Calculated properties

DFT-HSE06 run on C10H4Br2N4S4 (P2_1/c) finished: calculated band gap = 1.92 eV
DFT-HSE06 run on Cu3NiO9P2 (P2_1/c) finished: calculated band gap = 3.58 eV
DFT-HSE06 run on FeNa3Ni2O6 (C2/m) finished: calculated band gap = 2.13 eV
DFT-HSE06 run on C14H14BrNO (P-1) finished: calculated band gap = 2.73 eV
r2SCAN+rVV10 run on Bi4SnSr2 (I4/mmm) finished: calculated band gap = 0.00 eV
r2SCAN+rVV10 run on CCl4IY4 (C2/m) finished: calculated band gap = 0.00 eV
DFT-r2SCAN run on K2O12PtTe3 (R-3m) finished: calculated band gap = 1.70 eV
DFT-r2SCAN run on Al2GaPd8 (Immm) finished: calculated band gap = 0.00 eV
r2SCAN+rVV10 run on C10H14N2O4Se (P2_1) finished: calculated band gap = 3.13 eV
DFT-HSE06 run on Fe2GeP (P2_1/c) finished: calculated band gap = 0.00 eV
DFT-HSE06 run on C9H13ClO4 (P2_1) finished: calculated band gap = 5.18 eV
DFT-HSE06 run on F3Mn8O13 (P1) finished: calculated band gap = 0.99 eV
DFT-HSE06 run on Ba3O5V (P4/ncc) finished: calculated band gap = 2.53 eV
DFT-HSE06 run on BaH2Ni3O10V2 (R-3m) finished: calculated band gap = 3.83 eV
DFT-r2SCAN run on AlBIr2La (Cmcm) finished: calculated band gap = 0.00 eV
DFT-r2SCAN run on Zr5Nb (P-62m) finished: calculated band gap = 0.00 eV
DFT-HSE06 run on CdIn2S4 (Fd-3m) finished: calculated band gap = 2.21 eV [measured: band gap = 2.2 eV (spinel, 298 K, indirect)]
DFT-HSE06 run on Cl12FeRb4Te (P4/mmm) finished: calculated band gap = 0.00 eV
DFT-HSE06 run on CuO6P2 (C2/c) finished: calculated band gap = 4.61 eV
DFT-r2SCAN run on Ba3Cu9Zn2 (Immm) finished: calculated band gap = 0.00 eV
DFT-r2SCAN run on SSe2TeY4 (P2/m) finished: calculated band gap = 0.00 eV
DFT-HSE06 run on CsO16P5V2 (Pc) finished: calculated band gap = 3.30 eV
DFT-HSE06 run on Rb3NiNp2O9 (P-3m1) finished: calculated band gap = 1.35 eV
DFT-HSE06 run on BrCdClO2Pb2 (Cm) finished: calculated band gap = 3.19 eV
DFT-HSE06 run on CrI3 (C2/m) finished: calculated band gap = 1.74 eV [measured: optical gap = 1.14 eV (single crystal, 300 K, transmittance and reflectance)]
DFT-HSE06 run on CsCO2F (P21/m) finished: calculated band gap = 6.84 eV
DFT-HSE06 run on MgTe2F10 (Ibam) finished: calculated band gap = 6.70 eV
DFT-HSE06 run on CuMgMn3O8 (Cm) finished: calculated band gap = 2.41 eV
DFT-HSE06 run on Cd2MnSe3 (Cc) finished: calculated band gap = 2.04 eV
DFT-HSE06 run on O4Tl3V (Imm2) finished: calculated band gap = 3.37 eV
DFT-HSE06 run on Cl2I2PbTl2 (I4/mmm) finished: calculated band gap = 2.98 eV
DFT-HSE06 run on As6CeSr3Th2 (C2/m) finished: calculated band gap = 0.86 eV